DFT results

optB86b-vdW predicts that the point defect Hf(Ti) (6-fold site) in Ti3Ni4Si4 [C2/m] (1-in-9 replacement) (remark: doubtful: it includes the strain energy of another functional's geometry) has a ΔE_sub of -0.40 eV.
DFT-r2SCAN predicts that the point defect Hg(Au) in ZrAuGe2 [C2/m] (1-in-8 replacement) has an electronic DOS in a window of about ±0.4 eV centered on the Fermi energy of 0.403 states/eV per atom.
r2SCAN+D3(BJ) predicts that the point defect Bi(Te) in VTeSe4 [C2/m] (1-in-6 replacement) has a ΔE_sub of -0.42 eV.
r2SCAN+rVV10+SOC predicts that the point defect Zn(Si) in SrAgCuSi2 [I-4m2] (1-in-10 replacement) (remark: doubtful: it includes the strain energy of another functional's geometry) has a ΔE_sub of 0.57 eV.
PBEsol+DMFT gives tistarite (titanium(III) oxide) a largest long-lived d-shell local moment in the paramagnetic state of 0.168 μB, a maximum instantaneous local moment of a d shell of 1.330 μB and a mass enhancement m*/m of 1.367.
DFT-PBEsol gives the point defect Cr(In) in monoclinic indium germanate (1-in-6 replacement) (remark: doubtful) a theoretical largest energy gap near the Fermi level of 1.563 eV. When undoped In2Ge2O7 (C2/m) is measured, the band gap is 4.43 eV.
r2SCAN+D3(BJ) gives CsAgO [I4/mmm] a mean atomic volume of 26.5 Å³/atom. In experiments on CsAgO (I4/mmm), the volume is 26.96 Å³/atom (diffraction).
r2SCAN+rVV10 gives the (010) face of Mg2ZnO3 [Cmmm] (film thickness 12.7 Å) an E_surf of 1.17 J/m2.
r2SCAN-L gives the point defect Ga(Sn) in SnSi5C6 [Pmm2] (1-in-6 replacement) (remark: doubtful: it includes the strain energy of another functional's geometry) a ΔE_sub of -0.71 eV.
DFT (LDA) gives the (010) surface of V3WRu2 [Cmmm] (6.4 Å film) an electronic DOS in a window of about ±0.2 eV centered on the Fermi energy of 1.219 states/eV per atom.
BLYP predicts that the point defect Nb(Ti) in BaSrTiSe4 [P2_1/m] (1-in-4 replacement) has a theoretical largest energy gap near the Fermi level of 1.562 eV and a theoretical ε(lowest unoccupied) − ε(highest occupied) of 0.119 eV.
DFT-HSE06 gives a thin film exposing the (11-20) face of Ag3Al (approximately 9 Å thick, with Au on the outermost Ag sites) an electronic DOS in a window of about ±0.2 eV centered on the Fermi energy of 0.237 states/eV per atom.
DFT-PBEsol predicts that Mg3Y3Hg3TlIn2 [Imm2] has a formation energy from the elements of -0.46 eV atom⁻¹.
DFT-r2SCAN predicts that the point defect Nb(Ag) in hcp silver (x_Nb = 2.78%) (remark: doubtful: the differences between the cells may be largely numerical noise or rounding) has a ΔV_atom/V_atom of 0.164 %.
DFT-PBEsol predicts that a neutral B interstitial in Ta5NbC6 [P-3m1] (48-atom cell) has an electronic DOS in a window of about ±0.4 eV centered on the Fermi energy of 0.304 states/eV per atom.
DFT-r2SCAN predicts that Pt2Ni2GeTi [P4mm] has an a-axis lattice constant of 3.658 Å, a c-axis lattice parameter of 6.290 Å, a theoretical density of 12.39 g cm⁻³, a mean NN distance of 2.456 Å and an average distance d_avg from Pt to the 13 nearest atoms of 2.876 Å.
DFT-HSE06 gives the point defect Ag(Ir) in Ca2Ir2GaAl [C2/c] (1-in-8 replacement) an electronic DOS in a window of about ±0.4 eV centered on the Fermi energy of 0.367 states/eV per atom.
DFT-r2SCAN gives Y substituting for Ir in MoIr3 [P63/mmc] (1 in 18) an electronic DOS in a window of about ±0.4 eV centered on the Fermi energy of 0.692 states/eV per atom.
HSEsol predicts that the (001) surface of Au6Ag5In [Immm] (12.2 Å film) (remark: doubtful: it includes the strain energy of another functional's geometry) has an E_surf of 1.17 J/m2.
DFT-r2SCAN gives Hf3ZrO8 [Pmm2] an a-axis lattice constant of 3.572 Å, a b-axis length of 7.142 Å and a c-axis lattice parameter of 5.187 Å.
r2SCAN+D3(BJ)-ATM predicts that the (100) face of AlBAs2 [P-4m2] (film thickness 12.8 Å) has a conduction band minimum below the vacuum level of 4.63 eV.
DFT-HSE06 predicts that the (11-20) surface of BaLaAu2Sn2 [P-3m1] (7.2 Å film) has an electronic DOS in a window of about ±0.2 eV centered on the Fermi energy of 0.472 states/eV per atom.
DFT-r2SCAN gives Cr8Co [C2/m] an electronic DOS in a window of about ±0.4 eV centered on the Fermi energy of 0.799 states/eV per atom, a spin polarization near E_F of 13.64 % and a maximum site-projected spin moment of 1.695 μB.
DFT (LDA) predicts that SrTeO4 (strontium tellurate) [P2/c] (remark: doubtful: it includes the strain energy of another functional's geometry) has a formation energy from the elements of -2.11 eV atom⁻¹.